Computed values

| Formula | Space group | Case | Theory | Remark | Result | measured |
|---|---|---|---|---|---|---|
| MgIn2O4 | #64 | - | hybrid DFT (HSE06) | - | volume per atom 12.3 Å3/atom | - |
| SnPb2TeO4Br2 | #38 | -2.4% biaxial strain in the (100) plane | PET-OMat-S (machine-learned potential) | - | volume per atom 20.3 Å3/atom | - |
| NaMgAsI6 | P312 | - | DFT-PBEsol | - | ρ 4.537 g/cm3; average distance from each atom to its closest neighbor 2.898 Å; a-axis length 7.299 Å; c-axis length 7.010 Å; average nearest-neighbor distance at the 6-coordinate As site 2.855 Å | - |
| Fe3Ge | Pm-3m | - | TPSS | - | magnetization M 1.66 μB/atom | net moment = 1.65 μB/atom (by magnetisation measurements) |
| F | #69 | - | rev-vdW-DF2 | doubtful | directionally averaged hole effective mass (harmonic mean) 3.014 m_0 | - |
| MnAu9Cu2 | #123 | at 5 GPa | PBEsol+DMFT | - | theoretical Eg 0.00 eV | - |
| GeF4 | #217 | at 2 GPa | AK13 | - | theoretical Eg 7.37 eV | - |
| Sn4Pb2STe5 | P3m1 | - | DFT (LDA) | - | theoretical Eg^dir 0.234 eV | - |
| PbLa2Nb2O9 | #139 | - | DFT-PBEsol | - | ΔEf -2.87 eV atom⁻¹ | - |
| Ba3ZrTi2O9 | #25 | at 1.5 GPa | hybrid DFT (HSE06) | - | theoretical Eg 3.59 eV | - |
| CTe2 | #60 | - | rSCAN | doubtful | electron effective mass 0.69 m_0 | - |
| ordered Mg0.5Cd0.25Zn0.25O | #156 | +2.4% biaxial strain in the (0001) plane, other dimensions held | vdW-DF-cx | - | directionally averaged hole effective mass (harmonic mean) 0.899 m_0; strain energy Es 11.47 meV/atom; average in-plane stress (σxx + σyy)/2 (tensile > 0) 5.584 GPa | - |
| PtCu2Al | P4/mmm | - | EAM (force field) | doubtful: it relaxed to a cell whose proportions differ from the given one's by over 8% | wavenumber of the lowest-lying optical phonon at the Brillouin zone centre (negative if imaginary) 122.4 cm^-1 | - |
| Mg2PbZnTe4 | #6 | - | GLLB-SC | - | electron effective mass 0.40 m_0 | - |
| KBa2O6Cl | R-3m | - | hybrid DFT (HSE06) | - | reflectance (589 nm) 9.004 %; RI at 589 nm 1.857; extinction coefficient κ (λ = 589 nm) 0.000; RI at 193 nm 2.139; extinction coefficient κ (λ = 193 nm) 0.167 | - |
| TiV2SnS8 | #10 | - | rVV10 | - | volume per atom 19.9 Å3/atom | - |